Simulation summary

Boltzmann equation in the hybrid HSE06 predicts that FOV [Pnma] (temperature: 300) (remark: without scattering by spins) has an average κ_L at 300 K (HSE06, BTE) of 20.35 W/m-K, a HSE06 lattice thermal conductivity along the least conductive direction at 300 K of 13.25 W/m-K and a κ_L,max/κ_L,min (HSE06, 300 K) of 2.5.

Measurements on YScO3 (cubic sesquioxide, Ia-3) find a thermal conductivity of 4.1 W/(m K) (single crystal, undoped). Boltzmann equation in r²SCAN gives YScO3 (yttrium scandium oxide) [Ibca] a proportion of κ_L due to wave-like phonon tunnelling at 300 K (Boltzmann equation, r2SCAN) of 10.00 %, a r2SCAN Boltzmann-transport lattice thermal conductivity anisotropy (highest/lowest direction) at 300 K of 1.11, a 300 K lattice thermal conductivity (LTC) in the lowest-κ direction from r2SCAN Boltzmann transport calculations of 6.92 W/m-K, an average relative linewidth ⟨Γ/ω⟩ at 300 K from the r2SCAN phonon Boltzmann equation of 1.90 %, an average lattice thermal conductivity at 300 K from the Boltzmann transport equation with r2SCAN of 7.44 W/m-K and a r2SCAN orientationally averaged lattice thermal conductivity κ_lat for 20 nm grains at 300 K of 2.9 W/m-K.

DFT-r2SCAN gives intermetallic LiPd2Be15 [P3m1] a formation energy per atom of -0.19 eV per atom.

r²SCAN's bands fitted to HSE06's (with spin-orbit coupling) gives Cu2O3 (copper oxide) [Fdd2] (temperature: 900, bands: hse06, carriers: electrons, doping: 19) an energy gap E_g of the band structure used, at the HSE06+SOC level of 1.52 eV.

r²SCAN+rVV10 gives Ba2NiTiO5 [P4/mmm] a mean atomic volume of 13.3 A^3/atom.

r²SCAN+U gives CoCuO2 delafossite (temperature: 300) a largest principal value of the r2SCAN+U BTE lattice thermal conductivity tensor at 300 K of 121.24 W/m-K, a directionally averaged isotopically pure lattice thermal conductivity κ_lat at 300 K from the Boltzmann transport equation with r²SCAN+U of 121.82 W/m-K, a four-phonon contribution to the total scattering rate of heat-carrying phonons at 300 K (BTE, r2SCAN+U) of 11.5 %, a Λ_50 (r2SCAN+U phonon BTE, 300 K) of 143.3 nm, a r2SCAN+U phonon thermal conductivity in the a direction at 300 K from Boltzmann transport theory of 121.24 W/m-K and a r2SCAN+U phonon thermal conductivity in the b direction at 300 K from the Boltzmann transport equation of 121.24 W/m-K.

DFT-HSE06 gives MgGa2SiAs4 [I-42m] a theoretical min. direct gap of 1.53 eV, a D_calc of 4.40 g/cm^3 and a decomposition energy (negative if stable) of 14 meV atom⁻¹.

In experiments on AlSi2ON3 (beta-sialon, P63/m), the band gap is 6.2 eV (ceramic). DFT-HSE06 gives AlSi2ON3 [P21/m] a theoretical VBM–CBM gap of 5.22 eV.

optB86b-vdW predicts that NbP4Si2 [R3m] has a D_calc of 3.38 g/cm^3, a decomposition energy (negative if stable) of 78 meV atom⁻¹ and a Fermi-level density of states of 0.38 per eV per atom.

r²SCAN's bands fitted to HSE06's (with spin-orbit coupling) predicts that intermetallic Sr3LuBi3 [Pnma] has an energy gap E_g of the band structure used, at the HSE06+SOC level of 1.14 eV.

DFT-r2SCAN predicts that Ag2SiTe4Zn [I-42m] (temperature: 300) has a κ_L along c at 300 K (r2SCAN-BTE) of 1.07 W/m-K.

r²SCAN with the coupling to phonons predicts that Sc5TiN6 (scandium titanium nitride) [C2/m] has a r2SCAN Sommerfeld coefficient of 5.06 mJ/(mol K²).

In the lab, InTe2Tl (I4/mcm) shows a band gap of 0.86 eV (indirect). DFT-HSE06 gives tetragonal InTe2Tl a theoretical VBM–CBM gap of 0.94 eV.

DFT-r2SCAN gives Ca2PtZn2P3 [P63/mmc] a shear modulus of elasticity of 44 GPa and an elastic modulus of 113 GPa.

phonons alone in r²SCAN, at 300 K gives CaY2Se3 [P-3m1] an electron MFP at 300 K (r²SCAN, incl. SOC correction if any) of 4.5 nm and a resistivity due to phonon scattering at 300 K, calculated with the r2SCAN functional and any correction for spin-orbit interaction of 72.04 μΩ-cm.

DFT-r2SCAN predicts that Al3CuSb2Te2 [P-4m2] has a shear modulus of elasticity of 30 GPa and an elastic modulus of 75 GPa.

r²SCAN+rVV10 with independent particles and HSE06's gap, where absorption reaches 1 per μm gives Li2BaNb4O8 (lithium barium niobium oxide) [P21/m] (remark: by direct transitions alone, 0.17 eV above the indirect gap) a threshold energy hν for an absorption coefficient of 1 per micron of 1.76 eV.

DFT-r2SCAN gives Ni3Cu2P8 (nickel copper phosphide) [P-1] a bulk modulus of 94 GPa.

r²SCAN+rVV10 predicts that CHB [P4/nmm] has a formation energy per atom of 0.02 eV per atom.

Boltzmann equation in r²SCAN gives Ba2Hf7O16 [R-3] a proportion of κ_L due to wave-like phonon tunnelling at 300 K (Boltzmann equation, r2SCAN) of 13.99 %, a r2SCAN Boltzmann-transport lattice thermal conductivity anisotropy (highest/lowest direction) at 300 K of 1.56, a 300 K lattice thermal conductivity (LTC) in the lowest-κ direction from r2SCAN Boltzmann transport calculations of 3.93 W/m-K, a mode-averaged phonon linewidth normalized by frequency at 300 K with the r2SCAN meta-GGA of 2.7 % and a mean phonon thermal conductivity at 300 K calculated with the r2SCAN functional of 4.67 W/m-K.

DFT-r2SCAN predicts that Cl2N6Zr7(0001) surface [P-3m1] has a work function Φ of 3.97 eV.

DFT-r2SCAN gives N2Si2Sn [Cmc21] a mean atomic volume of 16.1 A^3/atom.

r²SCAN+rVV10 predicts that BaBeI4 (barium beryllium iodide) [Pnma] has a formation energy per atom of -1.33 eV per atom.

Boltzmann equation in r²SCAN predicts that BiHLa3O3SbTh [Pmm2] (temperature: 300) has an average lattice thermal conductivity at 300 K from the Boltzmann transport equation with r2SCAN of 5.20 W/m-K, a 300 K lattice thermal conductivity (LTC) in the lowest-κ direction from r2SCAN Boltzmann transport calculations of 2.49 W/m-K, a r2SCAN Boltzmann-transport lattice thermal conductivity anisotropy (highest/lowest direction) at 300 K of 2.63, an average relative linewidth ⟨Γ/ω⟩ at 300 K from the r2SCAN phonon Boltzmann equation of 1.30 % and a proportion of κ_L due to wave-like phonon tunnelling at 300 K (Boltzmann equation, r2SCAN) of 2.00 %.

DFT-r2SCAN predicts that Be2GeO4 [Pnnm] has a mean atomic volume of 8.0 A^3/atom.

DD-RSH-CAM with spin-orbit coupling predicts that Ca2Mo2O12Rb3V [Cc] has a theoretical smallest vertical gap relative to the band gap E_g, both from DD-RSH-CAM of 0.01 eV.

r²SCAN+rVV10 gives FKO [I4mm] a mean atomic volume of 16.1 A^3/atom.

DFT-r2SCAN gives the (110) surface of Na2InAlSn4 [P21] (remark: may be polar) an E_surf of 0.60 J/m2.

optB86b-vdW predicts that Ba15O14 (barium oxide) [R-3m] has a mean atomic volume of 22.1 A^3/atom.

DFT-r2SCAN gives Cs3GaOS2 [P21/c] a bulk modulus of 21 GPa.

DFT-HSE06 gives Pb4Zr3TiO12 [Pm] (remark: with spin-orbit coupling) a decomposition energy (negative if stable) of 51 meV atom⁻¹.

DFT-HSE06 gives GeMn3O8 [Pmmm] a theoretical min. direct gap of 1.73 eV, a theoretical band-gap energy (incl. SOC) of 1.69 eV, a D_calc of 5.53 g/cm^3 and a decomposition energy (negative if stable) of 2 meV atom⁻¹.